DFT results

compound; symmetry; system; method; remark; result; expt.
hexagonal CrMoPt6; #187; -; HISS; -; "spin polarisation near the Fermi level 7.46 %; largest spin moment on one atom 3.553 μB"; -
C4H4N6S2; C2/c; at 2 GPa; HLE16; doubtful; electron effective mass 6.25 electron masses; -
Fr3NaBrCl3; Amm2; -; DD-r²SCANH; -; calculated band gap 6.76 eV; -
KCNS; Pbcm; +1% uniaxial strain along [100]; HSE06@PBE; -; calculated band gap 5.16 eV; -
tetragonal Au2InO4; #88; -; r2SCAN; -; density of states within about 0.4 eV of the Fermi level 0.475 states/eV per atom; -
monoclinic InAl7As7P; #8; -; r2SCAN; -; formation energy -0.60 eV per atom; -
monoclinic Ga3In3P2Sb4; #8; (001) plane strained biaxially by +1.5%; PBEsol; -; volume 29.0 Å³ per atom; -
orthorhombic SrHfO3; #63; uniaxial strain ε = -1% along [100]; HSE06; -; "calculated smallest direct gap 4.924 eV; energy relative to the unstrained cell 0.632 meV/atom; uniaxial stress, positive in tension -0.832 GPa"; SrHfO3 (Pnma): band gap 6.1 eV (film, spectroscopic ellipsometry)
triclinic C14H14F2N2OZn; #2; -; HSE06+D3; -; volume 9.5 Å³ per atom; -
monoclinic Bi3SbSe2Te4; #6; (010) plane strained biaxially by +2%; evGW0@r²SCAN; -; calculated band gap 0.70 eV; -
orthorhombic IrGe; #62; -; WC; -; calculated band gap 0.00 eV; band gap 0 eV (a metal, no gap)
monoclinic Sr2AuSbO6; #12; -; HSEsol; -; "calculated smallest direct gap 3.463 eV; hole mass (harmonic mean over directions) 2.891 m_e"; -
monoclinic Ta9Ir; #12; uniaxial strain ε = -2% along [010]; SevenNet-l3i5 (machine-learned potential); -; volume 17.9 Å³ per atom; -
orthorhombic Li2SiSe3; #36; -; PET-OMAD-S (machine-learned potential); -; "shear modulus (Hill average) 12.26 GPa; Young's modulus (Hill average) 32.53 GPa; Poisson's ratio (Hill average) 0.326; longitudinal speed of sound in a polycrystal 3.731 km/s; transverse speed of sound in a polycrystal 1.895 km/s; elastic Debye temperature 223.6 K"; -
cubic Hf6GeSi; #200; -; r2SCAN; -; "density 12.40 g/cm³; mean distance to the nearest neighbour 2.768 Å; lattice constant a 5.393 Å; mean distance from the Ge site to its 12 nearest neighbours 3.018 Å"; -
cubic Mo3Sb; #223; (001) plane strained biaxially by +3%; PBEsol; -; "density of states within about 0.2 eV of the Fermi level 0.738 states/eV per atom; energy relative to the unstrained cell 37.42 meV/atom; mean in-plane stress, positive in tension 11.71 GPa"; -
tetragonal VAu; #123; uniaxially strained by +3% along [001], zero transverse strain; OFR2; -; "density of states within about 0.2 eV of the Fermi level 1.184 states/eV per atom; mean Fermi velocity 3.495 10⁵ m/s; energy relative to the unstrained cell 9.565 meV/atom; uniaxial stress, positive in tension 7.280 GPa"; -
monoclinic C22H14N2O2S; #15; (100) plane strained biaxially by +0.8%; SCC-DFTB+LJ (tight binding); doubtful; electron effective mass 8.73 electron masses; -
lapieite (CuNiSbS3); -; (001) plane strained biaxially by +0.5%; PBEsol; -; volume 17.9 Å³ per atom; -
trigonal MgCdZn2O4; #156; -; MACE-MPA-0 (machine-learned potential); -; lowest optical phonon at the zone centre (negative if imaginary) 49.19 cm⁻¹; -
orthorhombic Ba2TaNbO7; #38; -; PBEsol; -; formation energy -3.09 eV per atom; -
tetragonal Y2ZnSi; #123; -; TM; doubtful; density of states within about 0.2 eV of the Fermi level 0.451 states/eV per atom; -
tetragonal Rb2TeCl4Br2; #139; -; optPBE-vdW; -; electron effective mass 0.58 electron masses; -
orthorhombic Au3NbS2Se2; #35; -; PBEsol; -; lowest optical phonon at the zone centre (negative if imaginary) 32.78 cm⁻¹; -